InGa₂Al₃N₆ in No. 156, neutral interstitial Al, 48-atom host supercell / PBEsol0 (remark: doubtful) / calculated widest gap near the Fermi level: 1.131 eV
GaAlPSb in No. 160, Al-site Mg, 1 out of 7 / GGA-PBE / calculated widest gap near the Fermi level: 0.392 eV / calculated gap between filled and empty levels: 0.000 eV
ScBi₂FeO₆ in No. 146, Fe-site Ti, 1 out of 4 / GGA-PBE / calculated widest gap near the Fermi level: 1.050 eV / calculated gap between filled and empty levels: 0.000 eV
InHF₂ in No. 123, In-site Zr, 1 out of 8 / r²SCAN / calculated widest gap near the Fermi level: 2.227 eV / calculated gap between filled and empty levels: 0.000 eV
YSi₂TaO₈ in No. 119, neutral vacant O site (site 1 of 2), 36-atom host supercell / GGA-PBEsol / calculated widest gap near the Fermi level: 1.620 eV / calculated gap between filled and empty levels: 1.620 eV
Al₄PAs₂Sb in No. 160, Sb-site Ge, 1 out of 4 / GGA-PBE (remark: doubtful: the moment doesn't fit the electron count, so bands are partly filled on this k-mesh) / calculated widest gap near the Fermi level: 0.211 eV / calculated gap between filled and empty levels: 0.000 eV
TlPbPS4 in Pnma / HSE06@PBE / calculated widest gap near the Fermi level: 2.514 eV / calculated gap between filled and empty levels: 2.514 eV
NaLiNb₂O₆ in No. 146, Li-site Zn, 1 out of 4 / RPBE / calculated widest gap near the Fermi level: 2.671 eV / calculated gap between filled and empty levels: 0.000 eV
MgZnO₂ in No. 156, neutral antisite Zn on the Mg sublattice (site 2 of 2), 32-atom host supercell / HSE / calculated widest gap near the Fermi level: 3.263 eV / calculated gap between filled and empty levels: 3.263 eV [observed: Mg0.5Zn0.5O (alloy): band gap 4.5 eV (film)]
Na₂Sr₂CS in No. 174 / GGA-PBEsol (remark: doubtful) / calculated widest gap near the Fermi level: 0.287 eV
zinc-blende ZnS in F-43m, Cl substituting for S, 1 in 16 / r²SCAN / calculated widest gap near the Fermi level: 2.565 eV / calculated gap between filled and empty levels: 0.000 eV [observed: undoped ZnS (cubic, F-43m): band gap 3.68 eV (298 K)]
ZrO₂ in No. 62 / r²SCAN / calculated widest gap near the Fermi level: 4.878 eV / calculated gap between filled and empty levels: 4.878 eV [observed: ZrO2 (phase not stated): band gap 5.83 eV]
Mo₄S₅Se₃ in No. 6, neutral antisite Se on the S sublattice (site 4 of 5), 24-atom host supercell / DFT-LDA / calculated widest gap near the Fermi level: 0.606 eV / calculated gap between filled and empty levels: 0.606 eV
TiSiC₂ in No. 8, Si-site Sb (site 4 of 5), 20% Sb substitution / HSE03 / calculated widest gap near the Fermi level: 0.894 eV / calculated gap between filled and empty levels: 0.000 eV
Al4P3As in Amm2 / DFT-LDA / calculated widest gap near the Fermi level: 1.343 eV / calculated gap between filled and empty levels: 1.343 eV
Y₂Sc₅InN₈ in No. 65 / mBJ / calculated widest gap near the Fermi level: 1.399 eV / calculated gap between filled and empty levels: 1.399 eV
MgZn₃O₄ in No. 156, neutral vacant Zn site (site 1 of 3), 32-atom host supercell / BLYP (remark: doubtful: the moment doesn't fit the electron count, so bands are partly filled on this k-mesh) / calculated widest gap near the Fermi level: 1.514 eV / calculated gap between filled and empty levels: 0.000 eV [observed: MgZn3O4 (alloy, P63mc): band gap 3.83 eV (film, optical absorption)]
GeSiO₄ in No. 65 / PBE0 / calculated widest gap near the Fermi level: 5.872 eV / calculated gap between filled and empty levels: 5.872 eV
Sc₃InGa₂N₆ in No. 8, neutral vacant Ga site (site 2 of 2), 24-atom host supercell / r²SCAN / calculated widest gap near the Fermi level: 1.930 eV / calculated gap between filled and empty levels: 0.000 eV
beta-PbF₂ / PBE0@PBE / calculated widest gap near the Fermi level: 6.450 eV / calculated gap between filled and empty levels: 6.450 eV [observed: band gap 5.0 eV (CaF2 type, approximate)]
MgZnAl4O8 in F-43m, neutral H interstitial, 28-atom cell / HSE06@PBE (remark: doubtful) / calculated widest gap near the Fermi level: 2.454 eV
HfSnO4 in I41md / r²SCAN+rVV10 / calculated widest gap near the Fermi level: 3.032 eV / calculated gap between filled and empty levels: 3.032 eV
In₃AlO₆ in No. 146, neutral antisite In on the Al sublattice, 40-atom host supercell / RPBE+D3 / calculated widest gap near the Fermi level: 1.661 eV / calculated gap between filled and empty levels: 1.661 eV
OsPAs in Pmn21, Ge substituting for As, 1 in 8 / GGA-PBEsol / calculated widest gap near the Fermi level: 0.571 eV / calculated gap between filled and empty levels: 0.000 eV